DFT results

Formula  Space group  Functional  Remark  Volume per atom [A^3/atom]  measured
vacancy-ordered double perovskite rubidium hexabromostannate  #225  PET-MAD-S 1.6 (machine-learned potential)  -  34  -
α-tin  -  PET-OMat-S (machine-learned potential)  -  37  volume 34.19 Å³/atom (diffraction)
SiGe7  P-43m  PET-MAD-S 1.6 (machine-learned potential)  -  23  -
rock-salt barium telluride  #225  PBEsol  -  42  volume 42.62 Å³/atom (diffraction)
La2SrO4  #63  BLYP  -  18  -
thorium titanate  #12  r²SCAN  -  13  volume 12.84 Å³/atom (diffraction)
Sr6N2BiSb  #225  PBE  -  29  -
SnSiGe2  R3m  PBEsol  -  25  -
zinc-blende aluminum arsenide  #216  PET-OMat-S (machine-learned potential)  -  24  volume 22.67 Å³/atom (diffraction)
NiAgIn4  I422  PBE  -  21  -
Zn4CaSrP4  #12  PET-OMat-S (machine-learned potential)  -  20  -
Pb3S2Se  #139  PBEsol  -  27  -
In2TeSe  #8  PET-MAD-S 1.6+D3(BJ) (machine-learned potential)  -  32  -
cadmium chloride  #115  r²SCAN+rVV10  -  27  CdCl2 (R-3m): volume 24.94 Å³/atom (diffraction)
antiperovskite SnSc3C  -  PBE  -  19  -
AlGaSe3  #8  PBEsol  -  22  -
Ti2CSi  #31  PBE  -  12  -
GaAl3Li4O8  #1  SevenNet-l3i5 (machine-learned potential)  -  11  -
rock-salt GeC  Fm-3m  GFN1-xTB (tight binding)  -  11  -
cesium titanium trichloride  #221  SevenNet-l3i5 (machine-learned potential)  not the ground state  26  -
LiNbO3-type lithium tantalate  -  r²SCAN+D3(BJ)-ATM  -  10  volume 10.56 Å³/atom (diffraction)
CaAlBSnO6  #146  SevenNet-0 (machine-learned potential)  -  12  -
tetragonal gamma-lithium aluminate  -  PBE  -  11  volume 10.52 Å³/atom (diffraction)
Al5Ag2  #166  SevenNet-0 (machine-learned potential)  -  17  -